Computed values

HSE06 hybrid DFT gives cubic ordered CuBr₀.₇₅Cl₀.₂₅ [Pm-3m] (remark: doubtful: the step to a band edge, which was taken from another method's bands, may not hold here) a calculated band gap Eg of 1.8 eV.
GLLB-SC predicts that monoclinic Hf₂ZrTiO₈ [Pm] (-2.4% (001) biaxial strain) has a calculated band gap Eg of 5.1 eV.
GW (G0W0@PBE) gives monoclinic KH₂PO₃S [Cm] a calculated band gap Eg of 7.3 eV.
HSE06 hybrid DFT gives SbFeO3 [R3c] a calculated band gap Eg of 3.1 eV.
HSE06+D3(BJ)-ATM gives monoclinic Bi₄PO₄I [C2/m] a calculated band gap Eg of 1.0 eV.
GW (G0W0@PBE) predicts that monoclinic ZrPtS₄ [P2/m] (remark: doubtful: the step to a band edge, which was taken from another method's bands, may not hold here) has a calculated band gap Eg of 1.2 eV.
GGA-PBEsol gives Au2ScGaS4 [P-3m1] a calculated band gap Eg of 0.7 eV.
optB88-vdW gives YScIn2N4 [Cm] (+4.5% shear strain between [001] and [010]) a calculated band gap Eg of 0.9 eV.
GW (G0W0@PBE) predicts that rhombohedral ZnCdSn₂O₆ [R3] has a calculated band gap Eg of 2.6 eV.
HSE06@PBE predicts that tetragonal bismuth oxysulfide (Bi₂O₂S) [I4/mmm] has a calculated band gap Eg of 1.5 eV.
GGA-PBE predicts that M'-type yttrium tantalate (+1% (100) biaxial strain, out-of-plane dimension fixed) has a calculated band gap Eg of 4.1 eV. When YTaO4 (P2/c) is measured, the optical gap is 5.1 eV (at an unstated temperature, from absorption and luminescence, on a powder).
HSE06@PBE predicts that cubic perovskite sodium tantalate (+3% (001) biaxial strain) has a calculated band gap Eg of 4.0 eV. Experimentally, unstrained NaTaO3 (orthorhombic, Pnma) has a band gap of 4.1 eV (direct).
HSE06@PBE predicts that In2AlAs3 [Cc] (-1% biaxial strain in the (010) plane) has a calculated band gap Eg of 1.1 eV.
r2SCAN meta-GGA predicts that orthorhombic Si₄C₃Ge [Amm2] (+2.4% uniaxial deformation along [010], cell otherwise fixed) has a calculated band gap Eg of 0.0 eV.
DFT-LDA gives tetragonal Ti₂Ru₄RhAl₃ [P4mm] a calculated band gap Eg of 0.0 eV.
HSE06@PBE predicts that Cs4GaNbBr12 [R-3m] has a calculated band gap Eg of 1.8 eV.
DFT-LDA predicts that rhombohedral In₃Ga₂Al₂As₇ [R3m] (-0.5% (0001) biaxial strain) has a calculated band gap Eg of 0.0 eV.
GGA-PBEsol predicts that rhombohedral La₂PbZrO₆ [R-3] has a calculated band gap Eg of 2.5 eV.
vdW-DF-cx predicts that trigonal Nb₄BPS₂ [P-3m1] has a calculated band gap Eg of 0.0 eV.
HSE06 hybrid DFT gives wurtzite magnesium telluride (+0.5% (0001) biaxial strain) a calculated band gap Eg of 3.1 eV. Experimentally, unstrained MgTe (β, wurtzite, P63mc) has a band gap of 3.49 eV (direct).
DFT-LDA predicts that monoclinic Ti₃Se₂O₄ [C2] has a calculated band gap Eg of 1.3 eV.
WC predicts that trigonal CaMg₂PBi [P3m1] (+1.2% (11-20) biaxial strain) has a calculated band gap Eg of 0.5 eV.
HSE06 hybrid DFT predicts that ZrTiO4 [P-4m2] (at 6 GPa) has a calculated band gap Eg of 4.0 eV. In the lab, ZrTiO4 (alloy, Pbcn) at ambient pressure shows a band gap of 3.65 eV (diffuse reflectance at room temperature).
DFT-LDA gives monoclinic PdCoSi₂ [P2₁/m] a calculated band gap Eg of 0.0 eV.